{"compound": "hafnium ruthenium telluride (Hf8RuTe6)", "space_group": "Pmmn, No. 59", "method": "DFT (r2SCAN)", "shear modulus [GPa]": 39, "Young's modulus [GPa]": 97}
{"compound": "HfV2O7 (hafnium vanadate)", "space_group": "Pa-3, No. 205", "lab value": "HfV2O7 (Pa-3): Young's modulus = 73 GPa (film, nanoindentation)", "method": "r²SCAN+U", "shear modulus [GPa]": 34, "Young's modulus [GPa]": 89}
{"compound": "thulium iridium germanide (Tm5Ir4Ge10)", "space_group": "P4/mbm, No. 127", "method": "DFT (r2SCAN)", "shear modulus [GPa]": 58, "Young's modulus [GPa]": 152}
{"compound": "RaAu2Bi4", "space_group": "P42/mnm", "method": "r²SCAN+rVV10", "shear modulus [GPa]": 15, "Young's modulus [GPa]": 40}